| formula | space group | case | method | remark | result | experimental value |
|---|---|---|---|---|---|---|
| MnPd3Zn4 | P4/mmm | - | DFT (LDA) | - | magnetic moment 0.33 μB/atom | - |
| Sc₂IrAgAl₄ | Amm2 | - | DFT (LDA) | doubtful: it includes the strain energy of another functional's geometry | formation energy -0.66 eV/atom | - |
| WV₂CN₂ | Fmmm | lattice parameters set to CrV₂CN₂ values | DFT (PBEsol) | - | calculated band gap 0.00 eV | - |
| CaAuZn₃ | I4mm | - | PET-OMat-S (machine-learned potential) | - | lowest optical phonon at the zone centre (negative if imaginary) 62.40 cm⁻¹ | - |
| CuTi₂Sb₃ | P-4m2 | lattice parameters set to CuTa₂Sb₃ values | DFT (r2SCAN) | - | bulk modulus 102 GPa | - |
| aluminium telluride | I4₁md | - | DFT (r2SCAN) | - | volume 35.9 Å³/atom | - |
| MgLa₂FeO₆ | C2/m | - | DFT (PBEsol) | - | volume 11.3 Å³/atom | - |
| Cs₃NbSe₂Te₂ | Fmm2 | - | PBEsol+D3(BJ) | - | formation energy -0.91 eV/atom | - |
| Fe₇Cr₆ | R-3m | +2% biaxial strain parallel to (0001) | rMS-RPBEl | doubtful | magnetic moment 0.27 μB/atom | - |
| ZrPtS₄ | P2/m | +2% biaxial strain parallel to (100) | GW (G0W0 from PBE) | - | calculated band gap 1.37 eV | - |
| Sr₂CdAsSb | Cmc2₁ | - | PET-OMat-S (machine-learned potential) | - | lowest optical phonon at the zone centre (negative if imaginary) 49.47 cm⁻¹ | - |
| ZnSiSe | P3m1 | - | RPA@r2SCAN | - | formation energy 0.09 eV/atom | - |
| tin ditelluride | Pnnm | - | DFT (r2SCAN) | doubtful: it includes the strain energy of another functional's geometry | formation energy -0.07 eV/atom | - |
| NbMnRuGa | F-43m | - | DFT (PBEsol) | - | volume 13.7 Å³/atom | - |
| dichromium nitride | I4₁/amd | - | PET-OMat-S (machine-learned potential) | - | volume 9.7 Å³/atom | Cr2N (P-31m): volume 9.97 Å³/atom (diffraction) |
| C₆H₆N₄O₂ | P-1 | +3% biaxial strain parallel to (001) | DFT (LDA) | - | calculated band gap 2.31 eV | - |
| AuRh₇ | Fm-3m | - | GFN1-xTB (tight binding) | - | longitudinal speed of sound in a polycrystal 4.406 km/s; transverse speed of sound in a polycrystal 2.013 km/s; elastic Debye temperature 275.8 K | - |
| Hf9Co11 | I4/m | - | MACE-MPA-0 (machine-learned potential) | without LO-TO splitting | highest zone-center phonon 202 cm-1 | - |
| Zr₂V₄TaMoGe₄ | I4mm | lattice parameters set to Zr₂Ti₄TaMoGe₄ values | DFT (r2SCAN) | - | elastic constant C33 262.9 GPa; elastic constant C44 72.61 GPa; Poisson's ratio (Hill average) 0.290; longitudinal speed of sound in a polycrystal 5.316 km/s; transverse speed of sound in a polycrystal 2.892 km/s; elastic Debye temperature 374.6 K | - |
| PbCdSe₂ | P3m1 | at p = 4 GPa | CAM-B3LYP | - | calculated smallest direct gap 3.926 eV | - |
| C₄H₆N₆O₃ | C2/c | at p = 2 GPa | rVV10 | - | volume 8.6 Å³/atom | C4H6N6O3 (C2/c) at ambient pressure: volume 9.76 Å³/atom (100 K, diffraction) |
| V₅Rh₆Ni | Immm | -3% strain along [100], no Poisson relaxation | DFT (PBEsol) | - | calculated band gap 0.00 eV | - |
| Ti₂VSe₆ | C2/m | - | hybrid DFT (HSE06) | - | largest spin moment on one atom 1.664 μB | - |
| theta-aluminum oxide | - | +1.2% axial strain in the [100] direction | hybrid DFT (HSE06) | - | calculated band gap 6.56 eV | unstrained Al2O3 (θ, C2/m): band gap 7.4 eV |